Computed values

Compound	Space group	System	measured	Theory	Remark	Result
monoclinic ScTaBi2Cl2	P2/m, No. 10	-	-	DFT (LDA)	-	density of states N(E) averaged over approximately E_F ± 0.2 eV 0.526 states/eV per atom
rhombohedral GaSc3O6	R-3, No. 148	at 12 GPa	-	MACE-MPA-0 (machine-learned potential)	-	V/N 11 Å^3/atom
Cd2AsI	-	sheet, on the lattice of Cd2AsBr	-	DFT (LDA)	doubtful	VBM depth below vacuum 4.1 eV
hexagonal ordered Ta0.5Nb0.5N	P-6m2, No. 187	+3% biaxial strain in the (11-20) plane, other dimensions held	-	PET-MAD-S 1.6 (machine-learned potential)	without LO-TO splitting	ω_max(Γ) 608 cm⁻¹
hexagonal InGa2N3	P6_3mc, No. 186	-	-	DFT-HSE06	-	calculated band-gap energy 1.6 eV
rhombohedral Ga2CS	R3m, No. 160	+1% uniaxial strain along [0001]	-	DFT-PBE	-	hole effective mass m_h* harmonically averaged over directions 0.291 m_e; ΔE vs. the undeformed cell 0.427 meV/atom; uniaxial stress σ (positive in tension) 0.821 GPa
orthorhombic ordered CdGeS0.5Se0.5Te	Pmm2, No. 25	-	-	DFT-PBE	-	formation enthalpy -0.3 eV/atom
orthorhombic ordered CsPbBr1.5I1.5	Pmmm, No. 47	-	-	PET-OMat-S (machine-learned potential)	-	V/N 48 Å^3/atom
monoclinic ordered CdS0.6Se0.4	Cm, No. 8	+3% biaxial strain in the (001) plane	-	Stillinger-Weber (force field)	-	V/N 27 Å^3/atom
cubic ordered Si0.625Ge0.375	P-43m, No. 215	at 2 GPa	-	DFT-PBE	-	calculated minimum direct band gap 0.459 eV
epsilon-NbN	P6_3/mmc, No. 194	-	NbN (phase not stated): formation enthalpy = -237.7 kJ/mol, or -1.232 eV/atom (298 K)	DFT-r2SCAN	-	formation enthalpy -1.1 eV/atom
hexagonal ordered Ta0.5Nb0.5C	P-6m2, No. 187	-	-	vdW-DF-C09	-	density of states N(E) averaged over approximately E_F ± 0.2 eV 0.453 states/eV per atom; average v_F 6.005 10⁵ m/s
rhombohedral ordered Mg0.2Cd0.2Zn0.6Se	R3m, No. 160	-	-	DFT-r2SCAN	-	V/N 25 Å^3/atom
tetragonal ordered Sr0.5Ba0.5ZrO3	P4/mmm, No. 123	-	-	PET-OMAD-S+D3(BJ) (machine-learned potential)	-	V/N 14 Å^3/atom
ZrNbN2	P4/mmm	-3.6% biaxial strain in the (110) plane	-	DFT-PBE	-	V/N 11 Å^3/atom
orthorhombic ordered Mg0.4Zn0.6O	Imm2, No. 44	-2.25% biaxial strain in the (001) plane	-	r²SCAN+D3(BJ)	doubtful	hole effective mass m_h* harmonically averaged over directions 0.909 m_e
tetragonal HfTa2C3	I4/mmm, No. 139	+1.6% uniaxial strain along [100], other dimensions held	-	DFT-PBE	-	density of states N(E) averaged over approximately E_F ± 0.2 eV 0.297 states/eV per atom; ΔE vs. the undeformed cell 4.854 meV/atom; uniaxial stress σ (positive in tension) 8.196 GPa
bct Sn	I4/mmm	-2.4% uniaxial strain along [100]	-	DFT-PBEsol	doubtful	ΔE vs. the undeformed cell 1.642 meV/atom
MoP	P-6m2	-2% biaxial strain in the (0001) plane	unstrained MoP (P-6m2): density = 7.271 g/cm³ (X-ray); unstrained MoP (WC type, hexagonal, P-6m2): a = 3.23, c = 3.207 Å	DFT-PBE	-	lattice parameter a 3.178 Å; unit-cell edge length c 3.238 Å; density 7.441 g/cc; avg. NN distance r_NN 2.447 Å; d_min(Mo–first shell) 2.447 Å; longest center-to-vertex distance in the Mo coordination polyhedron 2.447 Å
orthorhombic Te2Ta2Se9	Fdd2, No. 43	-	-	DFT-r2SCAN	-	conduction-band effective mass 0.95 m_e
hexagonal Y5AlAs6	P-6m2, No. 187	-	-	DFT-PBEsol	-	formation enthalpy -1.0 eV/atom
rhombohedral AuCu6	R-3m, No. 166	-	-	PET-OMat-S (machine-learned potential)	-	lowest ω_opt(Γ) (< 0 if imaginary) 36.98 cm⁻¹
monoclinic TiTa2NbC4	P2/m, No. 10	-0.8% uniaxial strain along [010]	-	DFT-PBE	-	density of states N(E) averaged over approximately E_F ± 0.2 eV 0.321 states/eV per atom; ΔE vs. the undeformed cell 1.179 meV/atom; uniaxial stress σ (positive in tension) -4.179 GPa
hexagonal GdRuAu2Cu8	P6_3/mmc, No. 194	-	-	PBE+U	-	V/N 15 Å^3/atom
orthorhombic AsNbO4	Pna2_1, No. 33	-	-	DFT-PBEsol	doubtful	conduction-band effective mass 2.78 m_e
trigonal CdZn2Te3	P3m1, No. 156	+2% uniaxial strain along [1-100]	-	DFT-PBE	-	mean lateral strain ε_lat -0.553 %
triclinic GeSc2Se2Te2	P1, No. 1	-	-	PET-OMAD-S (machine-learned potential)	-	V/N 25 Å^3/atom
monoclinic SnTiI8	P2, No. 3	-	-	DFT (LDA)	-	formation enthalpy -0.9 eV/atom
Ti5C2N3	I4/mmm	+1.5% uniaxial strain along [001]	-	DFT-PBE	-	density of states N(E) averaged over approximately E_F ± 0.2 eV 0.358 states/eV per atom; ΔE vs. the undeformed cell 3.221 meV/atom; uniaxial stress σ (positive in tension) 7.044 GPa
GaAlO3	R3c	+2.4% uniaxial strain along [0001], other dimensions held	GaAlO3 (alloy, R-3c): band gap = 6.45 eV (film, XPS energy-loss onset)	GLLB-SC	-	calculated band-gap energy 6.2 eV
triclinic ordered Ba0.75Sr0.25MoO4	P1, No. 1	-	-	DFT-PBEsol	-	V/N 16 Å^3/atom
CuAu-ordered Ga0.5Al0.5N	P-4m2, No. 115	-	-	DFT-PBEsol	-	formation enthalpy -1.0 eV/atom